DFT results

* ZnNi$_3$N in #221: DFT (PBEsol) volume 10.2 Å³ per atom
* Cs$_2$TeS$_2$ in #36: r2SCAN+rVV10 volume 35.6 Å³ per atom
* GaPtGe in #216: DFT (r2SCAN) volume 17.7 Å³ per atom
* Sn$_{20}$Cu$_{19}$I in #166: r2SCAN+rVV10 volume 19.1 Å³ per atom
* Ru4Zn2Si3 in I4/mmm: DFT (r2SCAN) volume 12.8 Å³ per atom
* Nb2W3Re3N12 in P-62m: DFT (PBEsol) volume 10.9 Å³ per atom
* Nb$_8$Sr$_3$KO$_{16}$ in #11, no spin: DFT (r2SCAN) volume 13.7 Å³ per atom
* orthorhombic NiPr$_2$O$_4$ in #64: r2SCAN+U volume 13.4 Å³ per atom [observed: volume = 13.16 Å³/atom (diffraction)]
* Al4O2(BO4)(BO3) in Cmc21: DFT (r2SCAN) volume 9.9 Å³ per atom [observed: Al4O2(BO4)(BO3) (C2/m): volume = 10.30 Å³/atom (293 K, diffraction)]
* CoTcB in #62: DFT (r2SCAN) volume 9.7 Å³ per atom
* Cu$_3$S$_2$ in #166: DFT (r2SCAN) volume 15.6 Å³ per atom
* ZrHfScBa$_3$O$_8$F in #38: hybrid DFT (HSE06) volume 14.6 Å³ per atom
* La17GdCu6O36 in C2/m: r2SCAN+U volume 14.8 Å³ per atom
* YHfSn in P4/nmm: DFT (r2SCAN) volume 25.8 Å³ per atom
* Sn2GeO6 in P21/c: DFT (r2SCAN) volume 11.1 Å³ per atom
* CaVO3 in R-3c: DFT (PBEsol) volume 10.5 Å³ per atom